At the r2SCAN+rVV10 level, NpO5C [Imm2] shows a mean voltage with Li down to 0.05 V of 1.41 V, a capacity for Li down to 0.05 V of 815 mAh/g and a change of volume with Li down to 0.05 V of 60 %. According to PBE, LaP [P63/mmc] (treated as non-magnetic) has a density of 4.94 g/cm³, a cohesive energy of 5.23 eV/atom and a states at Fermi level of 0.03 per eV per atom. Experiment gives LaP (Fm-3m) a density of 5.22 g/cm³ and a cohesive energy of 1050 kJ/mol (heats of formation). At the r2SCAN level, BiYF6 [P-6] shows a volume of 14.2 Å³ per atom. At the PBE level, Au2NiCs4O2 [I4/mmm] shows a largest atomic moment of 1.18 μB, a magnetisation of 0.00 T and a lead of parallel spins over the best other order of -3 meV per magnetic atom. According to r2SCAN+rVV10, Tl3AgSe2O6 [P-3m1] has a density of 7.29 g/cm³ and a cohesive energy of 3.53 eV/atom. At the r2SCAN level, LaKSiS4 [P21] shows a formation energy of -1.70 eV per atom. At the r2SCAN level, Al2Ag4Si3O10 [Pmm2] shows a magnetic moment of 0.00 μB per atom. At the HSE06+D3 level, BiY2O4Cl [P4mm] shows a calculated least direct gap of 3.41 eV, a density of 6.38 g/cm³ and an energy above competing phases of 53 meV/atom. According to r2SCAN, EuSb2TeO8 [C2] has a magnetic moment of 0.00 μB per atom. At the r2SCAN level, C15 Cr2Ti shows a volume of 13.2 Å³ per atom. Experimentally, Cr2Ti (P63/mmc) has a volume of 14.05 Å³/atom (diffraction). At the PBEsol against the same mixture level, Ni5NbTe2 [I4/mmm] (compare: mixture) shows an energy in PBEsol above the mixture of its competing phases of -4 meV per atom. At the PBE level, Tc2FeSb [Fm-3m] shows a largest atomic moment of 2.75 μB, a magnetisation of 0.00 T, a size of the spin polarisation at Fermi level of 0.0 % and a lead of parallel spins over the best other order of -21 meV per magnetic atom. At the r2SCAN level, Pb3Lu3La2 [P63/mcm] shows a formation energy of -0.58 eV per atom. According to r2SCAN, Bi2Sr3Si3O12 [Ia-3d] has a density of 5.78 g/cm³, an energy above competing phases of 66 meV/atom and a cohesive energy of 5.61 eV/atom. According to r2SCAN, Ga(OH)F2 [C2/c] has a magnetic moment of 0.00 μB per atom. According to r2SCAN+U+rVV10, Mn2RbCl6 [P4/mmm] has a formation energy of -1.58 eV per atom. At the r2SCAN level, Hf2NiPt [Pmma] shows a magnetic moment of 0.00 μB per atom. According to r2SCAN, Hg2Ba2O3I2 [P-1] has a volume of 27.8 Å³ per atom. According to r2SCAN, Th2CN4 [P-1] (treated as non-magnetic) has a formation energy of -1.43 eV per atom. According to HSE06 with spin-orbit coupling, Pd3S4Cl2 [C2/m] has a calculated band gap of 1.30 eV. At the mBJ level, SnTl2Te5 [I4/mcm] shows a calculated excess of the least direct gap over the band gap in mBJ of 0.02 eV. At the r2SCAN+rVV10 level, PtYBr [P4/nmm] shows a density of 8.66 g/cm³, an energy above competing phases of 152 meV/atom, a cohesive energy of 5.47 eV/atom and a states at Fermi level of 0.51 per eV per atom. At the PBEsol level, TaRb2SbO6 [C2/m] shows a magnetic moment of 0.00 μB per atom. According to HSE06, Cu8Na2Se5 [I4/mmm] has a magnetic moment of 0.00 μB per atom.